HSE06 run on CsK2Cl3 (P-3m1) finished: calculated band gap = 6.23 eV
evGW0@r²SCAN run on AsGaNi2O6 (#146) finished: calculated band gap = 2.92 eV
GW (G0W0@PBE) run on BaPd2S4 (#11), under biaxial strain of +0.8% in the (001) plane finished: calculated band gap = 1.61 eV
r2SCAN run on Mg3Se2SnTe2 (#160), under biaxial strain of -2.4% in the (11-20) plane finished: calculated band gap = 0.39 eV
r²SCANh run on C10H6S2 (P-1), at 0.5 GPa finished: calculated band gap = 3.25 eV
HSE06 run on Al2As2Ga3Sb3 (#119) finished: calculated band gap = 0.96 eV
LDA (VWN) run on Al6As8GaSc (#156) finished: calculated band gap = 0.91 eV
evGW0@r²SCAN run on Al5N3O3 (Pmm2) finished: calculated band gap = 6.05 eV
EV93 run on O2SeSm2 (#164) finished: calculated band gap = 0.00 eV
GW (G0W0@HSE06) run on Ag3C6CdKN6 (#149) finished: calculated band gap = 5.38 eV
r2SCAN run on CdPb2SSe2 (#107) finished: calculated band gap = 0.19 eV
r²SCAN-L run on Cr3Pt4 (#139), fixed Cr3Rh4 cell finished: calculated band gap = 0.00 eV
HSE06 run on Ba2BiLi2Sb (#74) finished: calculated band gap = 0.71 eV
PBEsol+SOC run on AgAu3In3Pd2 (#189), 5 GPa finished: calculated band gap = 0.00 eV
HSE06 run on LuN2Y (#164), under biaxial strain of +2.4% in the (0001) plane finished: calculated band gap = 0.98 eV
HSE06 run on BiNbSe4 (#52) finished: calculated band gap = 0.21 eV
HISS run on CsTe5UZr (#51), shear strain of +1.5% between the [001] and [010] directions finished: calculated band gap = 0.00 eV
rev-vdW-DF2 run on Cd2GeSe4 (#82) finished: calculated band gap = 0.91 eV
WC run on Ag2CdSnTe4 (#121), +2% [001] uniaxial strain finished: calculated band gap = 0.00 eV
HSE12s run on HfInZr6 (#38), -0.8% [001] uniaxial strain finished: calculated band gap = 0.00 eV
HSE06+D3 run on Ga2Te2S3 (C2/m) finished: calculated band gap = 1.22 eV
LDA run on Ge2O3Zn (#11) finished: calculated band gap = 0.73 eV
HSE06 run on PRh3Sr4 (#25) finished: calculated band gap = 0.00 eV
sX-LDA run on B20 AlPt, -2.4% [001] uniaxial strain finished: calculated band gap = 0.00 eV [measured: unstrained AlPt (cubic chiral B20 (FeSi type), P213): band gap 0 eV (metallic, no gap)]